Computed values

1. Ag2Ti (space group #191): PET-OMAD-S (machine-learned potential) modulus of rigidity (Hill average) 39.37 GPa, polycrystalline Young's modulus (Hill) 106.3 GPa, second-order elastic constant C11 204.3 GPa, second-order elastic constant C12 122.1 GPa, second-order elastic constant C13 41.56 GPa, second-order elastic constant C33 250.0 GPa
2. Y4LaCa3C16 (space group #107): PET-OMAD-S (machine-learned potential) modulus of rigidity (Hill average) 38.06 GPa, polycrystalline Young's modulus (Hill) 100.5 GPa, largest normal-mode wavenumber at the simulation cell's Brillouin-zone center 1797 1/cm, mixing enthalpy with respect to P4/nmm LaYC4 and P4/nmm CaYC4 7.256 meV atom⁻¹, VRH Poisson's ratio 0.320
3. Au3Ba4 (space group #2): PET-MAD-S 1.6 (machine-learned potential) modulus of rigidity (Hill average) 11.24 GPa, polycrystalline Young's modulus (Hill) 29.02 GPa, VRH Poisson's ratio 0.291, longitudinal acoustic velocity (polycrystalline average) 2.426 km s⁻¹, S-wave velocity of the polycrystalline material 1.317 km s⁻¹, Debye temperature derived from elastic moduli 126.1 K
4. Zr2Ge (space group #189): SevenNet-l3i5 (machine-learned potential) modulus of rigidity (Hill average) 33.89 GPa, polycrystalline Young's modulus (Hill) 92.66 GPa, second-order elastic constant C11 157.2 GPa, second-order elastic constant C12 105.2 GPa, second-order elastic constant C13 96.73 GPa, second-order elastic constant C33 140.0 GPa
5. PbCdAsSb (space group #8): PET-OMat-S (machine-learned potential) modulus of rigidity (Hill average) 10.73 GPa, polycrystalline Young's modulus (Hill) 29.10 GPa, VRH Poisson's ratio 0.356, longitudinal acoustic velocity (polycrystalline average) 2.767 km s⁻¹, S-wave velocity of the polycrystalline material 1.310 km s⁻¹, Debye temperature derived from elastic moduli 135.1 K
6. Ga4AlNP4 (space group #1): MACE-MPA-0+D3(BJ) (machine-learned potential) modulus of rigidity (Hill average) 44.05 GPa, polycrystalline Young's modulus (Hill) 114.0 GPa, largest normal-mode wavenumber at the simulation cell's Brillouin-zone center 532.7 1/cm, mixing enthalpy with respect to I-4 Al5NP4 and I-4 Ga5NP4 -8.276 meV atom⁻¹, VRH Poisson's ratio 0.294, empirically estimated Vickers hardness 6.652 GPa
7. Mn3Ni (space group P63/mmc): MEAM (force field) modulus of rigidity (Hill average) 46.85 GPa, polycrystalline Young's modulus (Hill) 127.0 GPa, second-order elastic constant C11 210.1 GPa, second-order elastic constant C12 122.4 GPa, second-order elastic constant C13 105.9 GPa, second-order elastic constant C33 229.0 GPa
8. ordered WS1.5Se0.5 (space group #160): PET-MAD-S 1.6+D3(BJ) (machine-learned potential) modulus of rigidity (Hill average) 42.75 GPa, polycrystalline Young's modulus (Hill) 105.1 GPa, VRH Poisson's ratio 0.230
9. Ag2Cu3Al2 (space group C2/m): MACE-MPA-0 (machine-learned potential) modulus of rigidity (Hill average) 30.24 GPa, polycrystalline Young's modulus (Hill) 82.95 GPa, VRH Poisson's ratio 0.372, longitudinal acoustic velocity (polycrystalline average) 4.410 km s⁻¹, S-wave velocity of the polycrystalline material 1.994 km s⁻¹, Debye temperature derived from elastic moduli 275.4 K
10. Sn2CdPbSe3S (space group #8): PBEsol modulus of rigidity (Hill average) 23.73 GPa, polycrystalline Young's modulus (Hill) 62.50 GPa, largest normal-mode wavenumber at the simulation cell's Brillouin-zone center 193.5 1/cm, VRH Poisson's ratio 0.317, longitudinal acoustic velocity (polycrystalline average) 3.616 km s⁻¹, S-wave velocity of the polycrystalline material 1.872 km s⁻¹
11. GaRh6Sc5 (space group #71): MACE-MPA-0 (machine-learned potential) modulus of rigidity (Hill average) 61.13 GPa, polycrystalline Young's modulus (Hill) 160.6 GPa, VRH Poisson's ratio 0.314, longitudinal acoustic velocity (polycrystalline average) 5.375 km s⁻¹, S-wave velocity of the polycrystalline material 2.800 km s⁻¹, Debye temperature derived from elastic moduli 368.8 K
12. CaSrGe (space group #129): SevenNet-l3i5 (machine-learned potential) modulus of rigidity (Hill average) 12.16 GPa, polycrystalline Young's modulus (Hill) 32.29 GPa, second-order elastic constant C11 52.16 GPa, second-order elastic constant C12 11.77 GPa, second-order elastic constant C13 25.53 GPa, second-order elastic constant C33 54.13 GPa
13. Cu3Ti5 (space group #229): r2SCAN modulus of rigidity (Hill average) 19.69 GPa, polycrystalline Young's modulus (Hill) 56.28 GPa, second-order elastic constant C11 148.4 GPa, second-order elastic constant C12 124.1 GPa, second-order elastic constant C44 27.25 GPa, VRH Poisson's ratio 0.429
14. Ni12Mn3Ta (space group #123): MACE-MPA-0 (machine-learned potential) modulus of rigidity (Hill average) 99.13 GPa, polycrystalline Young's modulus (Hill) 255.4 GPa, second-order elastic constant C11 290.9 GPa, second-order elastic constant C12 153.0 GPa, second-order elastic constant C13 156.5 GPa, second-order elastic constant C33 293.6 GPa
15. SnAl2Sr2BaO9 (space group #164): MACE-MPA-0 (machine-learned potential) modulus of rigidity (Hill average) 71.34 GPa, polycrystalline Young's modulus (Hill) 184.4 GPa, second-order elastic constant C11 246.5 GPa, second-order elastic constant C12 102.1 GPa, second-order elastic constant C13 97.76 GPa, second-order elastic constant C33 242.9 GPa
16. chalcopyrite GaAgSe2 (space group #122): r2SCAN modulus of rigidity (Hill average) 17.64 GPa, polycrystalline Young's modulus (Hill) 48.08 GPa, second-order elastic constant C11 77.69 GPa, second-order elastic constant C12 49.91 GPa, second-order elastic constant C13 50.50 GPa, second-order elastic constant C33 68.00 GPa; vs measured: C11 = 80.1 GPa (inelastic neutron scattering), C12 = 51.6 GPa (inelastic neutron scattering), C13 = 52.6 GPa (inelastic neutron scattering), C33 = 70.7 GPa (inelastic neutron scattering)